According to DFT (r2SCAN), Gd2Al3Si in R-3m has a largest atom-resolved magnetic moment of 7.31 μB, a μ0M of 0.00 T, a modulus of the electron spin polarization P(EF) of 0.0 % and a ferromagnetic stabilization energy relative to the lowest competing magnetic order of -16 meV per magnetic atom.
At the DFT (PBE) level, Mg7Dy in Fm-3m, No. 225 (no spin) shows an E_form of 0.03 eV/atom.
At the DFT (r2SCAN) level, NbLi3O4 in I-42m, No. 121 shows a magnetic moment of 0.00 μB/atom.
According to DFT (r2SCAN), AuLiF4 in P42/m, No. 84 has a crystal density of 5.34 g/cm3 and a cohesive energy of 3.29 eV/atom.
According to hybrid DFT (HSE06), CaBr4 in R-3m, No. 166 has a computed band-gap energy of 2.80 eV.
According to DFT (r2SCAN), Zr2ScLiO6 in Pmn21, No. 31 has a crystal density of 4.52 g/cm3, an energy above the convex hull of competing phases of 34 meV atom⁻¹ and a cohesive energy of 6.91 eV/atom.
At the DFT (PBE) level, SnPtLuLi in F-43m, No. 216 shows a computed minimum direct energy gap of 1.15 eV.
According to r2SCAN+rVV10, BaGaSn in P3m1 has an E_form of -0.68 eV/atom.
According to DFT (r2SCAN), Ni3Lu4O9 in C2/m, No. 12 has a largest atom-resolved magnetic moment of 1.62 μB, a μ0M of 0.00 T and a ferromagnetic stabilization energy relative to the lowest competing magnetic order of -71 meV per magnetic atom.
According to DFT (PBE), C15 Co2Y has a computed band-gap energy of 0.00 eV. Experiment gives Co2Y (Fd-3m) a band gap of 0 eV (a metal, no gap).
At the DFT (r2SCAN) level, NiSiP2 in Immm, No. 71 shows a crystal density of 4.12 g/cm3, an energy above the convex hull of competing phases of 174 meV atom⁻¹, a cohesive energy of 4.22 eV/atom and a DOS at the Fermi level of 0.28 per eV per atom.
At the r2SCAN+U level, CrSb3O6 in Ima2 shows a cell volume per atom of 16.6 Å³/atom.
According to an optimally tuned hybrid (PBE-based), Sr2KI4Br in I4/mcm, No. 140 has a tuned short-range Fock exchange fraction α of 48.4 % and a mean-square spread of the Wannier orbital chosen for optimal tuning of 2.41 Å².
According to DFT (r2SCAN), Bi2Ag3LiO6 in P6322, No. 182 has a cell volume per atom of 15.6 Å³/atom.
According to r2SCAN+U+rVV10, VTcBr6 in P42/m has a magnetic moment of 0.00 μB/atom.
At the a calculation of Ce³⁺'s light (PBEsol ΔSCF and a learned potential's force constants) level, elpasolite LuLiCs2Cl6 shows a Ce³⁺ emission bandwidth at 300 K (each of the two bands) of 140 meV.
According to DFT (r2SCAN), Na2CoO2 in Pnma has an E_form of -1.34 eV/atom.
At the DFT (PBE) level, InAuPtSc in F-43m, No. 216 shows an elastic shear modulus of 27.6 GPa and a Young's modulus E of 77 GPa.
According to r2SCAN+rVV10, MgHf5Te2 in I4/mcm (no spin) has a computed band-gap energy of 0.00 eV.
According to hybrid DFT (HSE06), MgSiTe3 in C2/m, No. 12 has a computed minimum direct energy gap of 1.50 eV.
According to DFT (PBE), ZrSc5Si4 in P4/m, No. 83 has a magnetic moment of 0.00 μB/atom.
At the DFT (r2SCAN) level, Th2Pt2Sn in P4/mbm shows an E_form of -1.22 eV/atom.
According to r2SCAN+U, FeMnAsO6 in P-421m, No. 113 has a cell volume per atom of 9.6 Å³/atom.
According to DFT (r2SCAN), ThLaSi2 in Amm2, No. 38 has a largest atom-resolved magnetic moment of 0.05 μB, a μ0M of 0.03 T, a modulus of the electron spin polarization P(EF) of 22 % and a ferromagnetic stabilization energy relative to the lowest competing magnetic order of 1 meV per magnetic atom.
At the DFT (r2SCAN) level, Fe4TaAs2 in P42/mnm, No. 136 shows a cell volume per atom of 13.3 Å³/atom.
At the hybrid DFT (HSE06) level, Cd3KCs2P3 in P-62m, No. 189 shows a computed band-gap energy of 0.88 eV.
According to r2SCAN+U+rVV10, TiMnI2Cl2 in P-3m1, No. 164 has a largest atom-resolved magnetic moment of 4.56 μB, a μ0M of 0.00 T and a ferromagnetic stabilization energy relative to the lowest competing magnetic order of -15 meV per magnetic atom.
According to LAK, MgLiP in Pnma, No. 62 has a cell volume per atom of 17.9 Å³/atom.
At the DFT (r2SCAN) level, MnNiGe in R3m shows a largest atom-resolved magnetic moment of 3.67 μB, a μ0M of 1.01 T, a modulus of the electron spin polarization P(EF) of 7 % and a ferromagnetic stabilization energy relative to the lowest competing magnetic order of 9 meV per magnetic atom.
According to r2SCAN+rVV10, TlBaBr3 in Pnma has an E_form of -1.88 eV/atom.
According to PBEsol+DMFT at 600 K, paramagnetic, spinel Ti2MnO4 (double counting: following, kelvin: 600) has a charge gap of the paramagnetic DMFT solution of 0.0 eV, a largest screened local moment along one axis from paramagnetic DMFT of 4.8 μB and a largest instantaneous local magnetic moment along one axis from DMFT of 4.80 μB.
At the hybrid DFT (HSE06) level, BaSr5O6 in Cmmm shows a computed minimum direct energy gap of 4.01 eV, a crystal density of 5.21 g/cm3 and an energy above the convex hull of competing phases of 23 meV atom⁻¹.